Calculated properties

When YMgRh4 (F-43m) is calculated with DFT-r2SCAN, the unscreened plasma frequency is 4.55 eV, the rms band velocity at the Fermi level is 4.60 ×10⁵ m/s and the figure of merit ρ0λ is 11.6 ×10⁻¹⁶ Ω m². We ran DFT-r2SCAN on Zr₃Ni₁₂Al (No. 123) and found that its net magnetization is 0.0 μ_B/atom. When CrNi9In2 (P4/mmm) is calculated with DFT-r2SCAN, the saturation magnetization is 0.025 T and the spin polarization at the Fermi level is 80 %. We ran DFT-r2SCAN on GdYCu₂O₂S₂ (No. 99) and found that its average electron effective mass is 0.40 mₑ. We ran DFT-r2SCAN on NiPdCuAl (No. 216) and found that its unscreened plasma frequency is 6.66 eV, its rms band velocity at the Fermi level is 6.50 ×10⁵ m/s and its figure of merit ρ0λ is 7.69 ×10⁻¹⁶ Ω m². In the lab, CsPb2Cl5 (I4/mcm) shows an optical gap of 4.27 eV (tetragonal layered, optical absorption). We ran DFT-HSE06 on tetragonal CsPb2Cl5 (I4/mcm) and found that its calculated VBM–CBM gap is 4.8 eV. We ran r2SCAN+rVV10 shifted to the HSE06 gap on Ba₂I₃Br (No. 12) and found that its long-wavelength refractive index is 1.85, its electronic dielectric constant is 3.44, its refractive index at a wavelength of 589 nm is 1.90, its Δn (long-wavelength limit) is 0.018, its double refraction for 589 nm light is 0.019 and its Abbe's number is 26. When AcH₂At (No. 164) is calculated with r2SCAN+rVV10, the atomic volume is 24 Å^3/atom. We ran DFT-r2SCAN on BaMg3Zn2 (C2/m) and found that its reflectivity at 450 nm is 66 %, its reflectivity at 550 nm is 66 %, its reflectivity at 633 nm is 66 % and its reflectivity at 650 nm is 66 %. We ran DFT-r2SCAN on PrCoSb₂ (No. 129) and found that its 5d orbital population per Pr atom (occupied states) is 2.3, its centroid of the occupied Pr 5d PDOS (EF = 0) is -2.57 eV, its 3d orbital population per Co atom (occupied states) is 7.9, its centroid of the occupied Co 3d PDOS (EF = 0) is -1.98 eV, its 5s orbital population per Sb atom (occupied states) is 1.6 and its centroid of the occupied Sb 5s PDOS (EF = 0) is -9.67 eV. When LiBaSbSe₃ (No. 55) is calculated with DFT-HSE06, the calculated VBM–CBM gap is 2.2 eV. We ran DFT-r2SCAN on LaRhBi (P-62m) (remark: metallic, and in good metals electrons carry most of the heat) and found that its Pugh's ductility index (B/G) is 2.83, its vl is 3.63 km s⁻¹, its transverse acoustic velocity is 1.78 km s⁻¹, its average elastic wave velocity vm is 2.00 km s⁻¹, its Debye temperature is 206 K and its lower limit of lattice thermal conductivity is 0.48 W/m·K. We ran r2SCAN+rVV10 on LiPdH₂F₈ (No. 2) and found that its formation energy relative to the convex hull is 27 meV per atom, its E_coh is 3.19 eV per atom and its density ρ is 3.48 g/cm^3. When Pb(AsF6)2 (P-4m2) is calculated with r2SCAN+rVV10, the average electron effective mass is 1.50 mₑ. We ran DFT-r2SCAN on ZrTiC (No. 59) and found that its formation energy relative to the convex hull is 58 meV per atom, its E_coh is 6.69 eV per atom and its density ρ is 5.46 g/cm^3. When RuZn₂Si (No. 194) is calculated with DFT-r2SCAN (remark: metallic, and in good metals electrons carry most of the heat), the Pugh's ductility index (B/G) is 2.52, the vl is 5.53 km s⁻¹, the transverse acoustic velocity is 2.82 km s⁻¹, the average elastic wave velocity vm is 3.16 km s⁻¹, the Debye temperature is 385 K and the lower limit of lattice thermal conductivity is 1.0 W/m·K.